Calculated properties

crystal	symmetry	case	method	remark	net magnetic moment μ [Bohr magnetons per atom]	experimental value
Sc2CrPd9	P4/mmm	-	AM05	-	0.21	-
C38-type manganese aluminum germanide	-	under biaxial strain of -1.5% in the (001) plane	DFT-PBEsol	-	0.61	unstrained MnAlGe (Cu2Sb type, P4/nmm): saturation moment per atom 0.567 μB (spontaneous moment)
Ni7Mo	Fm-3m	-	LDA (VWN)	-	0.00	-
GaPtNiRu	F-43m	at the lattice parameters of RuNiPtAl	DFT (LDA)	-	0.00	-
CoMnB2	Pmc21	pressure: 8 GPa	DFT-r2SCAN	-	0.56	Co0.5Mn0.5B (alloy, Pnma) at ambient pressure: saturation moment per atom 0.4245 μB (VSM)
MnPtGa2	P4/mmm	-	MS-B86bl	not the ground state	0.61	-
Au9MnHf2	P4/mmm	at the lattice parameters of Nb2MnAu9	DFT-PBEsol	doubtful	0.39	-
fcc iron	Fm-3m	-	DFT-HSE06	-	3.02	Fe (fcc, Fm-3m): saturation moment per atom 2.5 μB (film, metastable fcc, epitaxial, high-spin, lattice constant 3.65 A)